Simulation summary

When Mg1 S2 Se1 Zn2 (space group I-4m2, #119) is calculated with PET-MAD-S 1.6 (machine-learned potential), the elastic stiffness constant C44 is 38.41 GPa, the Hill-averaged Poisson ratio is 0.311, the vL (polycrystal) is 5.175 km/s, the transverse elastic wave velocity in the polycrystal is 2.708 km/s and the Debye temperature derived from elastic moduli is 323.7 K.
When Mn1 Na2 O2 (space group P-3m1, #164) is calculated with PBEsol, the net spin moment is 0.8 μB/atom.
When Ti4CuAg (space group P4/mmm) is calculated with PBEsol, the calculated E_gap is 0.0 eV.
We ran LDA on WZ AlAs and found that its calculated min. direct gap is 1.656 eV. Experiment gives AlAs (zincblende, F-43m) a smallest direct gap of 3.03 eV (300 K, excitonic gap, high impurity content, photoluminescence).
We ran r²SCAN on Mg2Sc2Ni (space group I4/mmm) (+1% biaxial strain in the (001) plane) and found that its a-axis lattice constant is 3.238 Å, its c-axis length is 19.32 Å, its volumetric mass density is 3.235 g/cm3, its mean nearest-neighbor separation is 2.878 Å, its shortest Ni–neighbor distance in the first coordination shell is 2.732 Å and its distance from nickel to the furthest atom in its first coordination sphere is 2.732 Å.
When Cu1 Pt2 Zn1 (space group Pmmm, #47) is calculated with PBEsol, the density of states within about 0.2 eV of the Fermi energy is 0.361 states/eV per atom, the average electron speed at the Fermi level is 6.969 10⁵ m/s, the Voigt–Reuss–Hill shear modulus is 68.58 GPa, the E_Hill is 185.9 GPa, the directionally averaged bare plasma frequency is 6.763 eV and the orientation-averaged ρλ product is 9.229 10⁻¹⁶ Ω m².
We ran SevenNet-0 (machine-learned potential) on LaCuAl (space group P-62m) and found that its frequency of the lowest Γ-point optical mode (negative values denote imaginary frequencies) is 56.24 cm-1.
We ran MS2 on Co1 Si2 Zr1 (space group R-3m, #166) and found that its E_form is -0.6 eV per atom.
We ran r²SCAN on rhombohedral perovskite BiAlO3 (+2.4% (11-20) biaxial strain, out-of-plane dimension fixed) and found that its mean nearest-neighbor separation is 1.950 Å, its shortest Al–neighbor distance in the first coordination shell is 1.874 Å and its distance from aluminum to the furthest atom in its first coordination sphere is 2.054 Å.
We ran DD-RSH-CAM on ordered AlP0.75As0.25 (space group P-4m2, #115) (+2% (001) biaxial strain, out-of-plane dimension fixed) and found that its calculated E_gap is 2.2 eV.
When SrNaN (space group Cmcm) is calculated with PET-MAD-S 1.6 (machine-learned potential), the frequency of the lowest Γ-point optical mode (negative values denote imaginary frequencies) is -117.5 cm-1.
When SrSnBr6 (space group Fm-3m) is calculated with PBEsol, the calculated min. direct gap is 0.779 eV.
When monoclinic HfO2 (space group P21/c) (+1% uniaxial strain along [001]) is calculated with HSE06, the calculated min. direct gap is 5.753 eV. Experiment gives unstrained HfO2 (monoclinic, P21/c) a smallest direct gap of 5.61 eV (powder, 300 K, diffuse reflectance).
When Hf1 Sn2 Te6 (space group P-3m1, #164) is calculated with HSE06+D3(BJ), the cell volume per atom is 29 Å^3/atom.
When Ag1 Au2 In1 (space group P4/mmm, #123) is calculated with HSE06, the cell volume per atom is 19 Å^3/atom.
When As1 Ga1 O2 S1 (space group P4mm, #99) is calculated with MGGAC, the effective mass of electrons is 0.27 m_0.